DFT results

Cs₂CaH₂F₂ (I4/mmm), at a pressure of 4 GPa / HSE06 / calculated lowest direct bandgap 4.576 eV
K₂BaMo₂O₈ (R-3m) / r2SCAN0 / calculated lowest direct bandgap 7.204 eV
GaAl5PAs5 (P3m1), +1.2% biaxial strain in the (0001) plane / DD-r2SCANH / calculated lowest direct bandgap 2.191 eV
Rb₃K₂I₅ (Immm) / HSE06 / calculated lowest direct bandgap 4.174 eV
GaAl₂N₃ (I-4m2) / PBEsol / calculated lowest direct bandgap 3.162 eV [measured: GaAl2N3 (alloy, P63mc): band gap = 4.87 eV (film, optical transmittance and reflectance)]
ZrSnS2Se2 (P-3m1) / HSE06 / calculated lowest direct bandgap 1.624 eV / hole effective mass mh* harmonically averaged over directions 0.281 m₀
NaIn2I3 (Immm), -4.5% biaxial strain in the (010) plane, other dimensions held / PBE0+SOC / calculated lowest direct bandgap 2.679 eV
4H-SnS2 (P63mc), +3.6% shear strain between [0001] and [1-100] / r2SCAN+D3(BJ) / calculated lowest direct bandgap 1.876 eV [measured: unstrained SnS2 (P-3m1): smallest direct gap = 2.88 eV (optical measurement)]
Sn₂GeSi₇ (Imm2) / HSE06 / calculated lowest direct bandgap 0.673 eV
alpha-zinc pyrovanadate, (001)-plane biaxial strain: +3% / LDA / calculated lowest direct bandgap 2.581 eV
BSeCl (Amm2), -1% uniaxial strain along [010] / HISS / calculated lowest direct bandgap 3.309 eV
calcium hexafluorotitanate (CaTiF₆) (Fm-3m) / HSEsol / calculated lowest direct bandgap 7.233 eV
Pb₄Ge₂S₃Se₃ (C2/m) / LDA (remark: doubtful: the gap is so narrow that the bands may be crossed or inverted) / calculated lowest direct bandgap 0.212 eV
SnSi₅C₆ (P3m1), (0001)-plane biaxial strain: -2.4% / GFN1-xTB (tight binding) / calculated lowest direct bandgap 2.362 eV
Cd₂HgS₂Te (Imm2) / SCAN0 / calculated lowest direct bandgap 1.512 eV
Ga₂AlPSb₂ (Imm2), lattice fixed to that of Ga₂AlPAs₂ / GW (G0W0@r2SCAN) / calculated lowest direct bandgap 1.058 eV